Within r2SCAN+rVV10, LuPtH [P6_3/mmc] is found to have a heat of formation of -0.62 eV atom⁻¹.
NaGeTe2 [P2/m] was studied in DFT (r2SCAN), where its heat of formation equals -0.51 eV atom⁻¹.
Ru3Ir [P6_3/mmc] was studied in DFT (r2SCAN), where its heat of formation equals -0.06 eV atom⁻¹.
Within DFT (r2SCAN), monazite-type anhydrous calcium sulfate is found to have a heat of formation of -2.36 eV atom⁻¹. In experiments on CaSO4 (Cmcm), the formation enthalpy is -1418 kJ/mol (298 K).
Within DFT (r2SCAN), La2(SeO3)3 (lanthanum(III) selenite) [P-1] is found to have a heat of formation of -2.04 eV atom⁻¹. As measured, La2(SeO3)3 (Pnma) has a formation enthalpy of -2852.2 kJ/mol (298 K).
Cs2AgSbSe4 [Fddd] was studied in r2SCAN+rVV10, where its heat of formation equals -0.76 eV atom⁻¹.
Ba8HfTi7O24 [I4mm] was studied in DFT (r2SCAN), where its heat of formation equals -3.43 eV atom⁻¹.
Within DFT (r2SCAN), Cs4Al2O4(O2) [P-1] is found to have a heat of formation of -2.18 eV atom⁻¹.
Within DFT (r2SCAN), Fe3Al2Si3 [P-4n2] is found to have a heat of formation of -0.16 eV atom⁻¹.
Within r2SCAN+rVV10, TlTe (thallium monotelluride) [R3m] is found to have a heat of formation of -0.12 eV atom⁻¹. When TlTe (I4/mcm) is measured, the formation enthalpy is -0.233 eV per atom (at 298 K, by electromotive force measurements).
Within DFT (r2SCAN), CaPr3Ni4 [P-6m2] is found to have a heat of formation of -0.21 eV atom⁻¹.
Within r2SCAN+rVV10, Cu2In4Se7 [C2] is found to have a heat of formation of -0.59 eV atom⁻¹.
Cu(BF4)F [P212121] was studied in r2SCAN+U+rVV10, where its heat of formation equals -2.56 eV atom⁻¹.
SrNi3As3 [Pm-3n] was studied in DFT (r2SCAN), where its heat of formation equals -0.49 eV atom⁻¹.
Within r2SCAN+U, CuCo2AuO4 [R-3m] is found to have a heat of formation of -0.96 eV atom⁻¹.
Within r2SCAN+U, CaNpO4 (calcium neptunate) [Cmmm] is found to have a heat of formation of -3.17 eV atom⁻¹.
Within DFT (r2SCAN), W2CuGaAl4 [P-4m2] is found to have a heat of formation of -0.16 eV atom⁻¹.
LuGaO3 [P6_3cm] was studied in hybrid DFT (HSE06), where its heat of formation equals -2.83 eV atom⁻¹.
PrCu2Al3 [P6/mmm] was studied in DFT (r2SCAN), where its heat of formation equals -0.48 eV atom⁻¹.
Mg7In4 [P-6m2] was studied in DFT (r2SCAN), where its heat of formation equals -0.12 eV atom⁻¹.
Within DFT (r2SCAN), scandium orthoaluminate perovskite [Pnma] is found to have a heat of formation of -3.57 eV atom⁻¹.
SrRhGa4Si2 [P4/mmm] was studied in DFT (r2SCAN), where its heat of formation equals -0.42 eV atom⁻¹.
TaVO4 [P4_2] was studied in r2SCAN+U, where its heat of formation equals -2.96 eV atom⁻¹.
ScZrPd6 [I4mm] was studied in DFT (r2SCAN), where its heat of formation equals -0.83 eV atom⁻¹.
Within DFT (r2SCAN), vaterite calcium carbonate (C2 model) is found to have a heat of formation of -2.43 eV atom⁻¹. As measured, CaCO3 (marble (calcite), R-3c) has a formation enthalpy of -1207 kJ/mol (298 K).
w-boron nitride [P6_3mc] was studied in DFT (r2SCAN), where its heat of formation equals -1.30 eV atom⁻¹. Measurements on BN (P63mc) find a formation enthalpy of -262 kJ/mol (w-BN (wurtzitic), 298 K, derived from measured w-BN to h-BN transformation enthalpy, differential scanning calorimetry).
Within r2SCAN+rVV10, AlSiP3 [Pnma] is found to have a heat of formation of -0.32 eV atom⁻¹.
ErOI [P4/nmm] was studied in r2SCAN+rVV10, where its heat of formation equals -3.09 eV atom⁻¹.
Ca2SnGeTe4 [Pm] (no spin) was studied in r2SCAN+rVV10, where its heat of formation equals -1.02 eV atom⁻¹.
ScInSe3 [Fddd] was studied in hybrid DFT (HSE06), where its heat of formation equals -1.23 eV atom⁻¹.
Within r2SCAN+rVV10, Li3Zr3Rh3Sn2Si [Imm2] is found to have a heat of formation of -0.83 eV atom⁻¹.
SrLaNb2O3N3 [Pmc21] was studied in hybrid DFT (HSE06), where its heat of formation equals -2.18 eV atom⁻¹.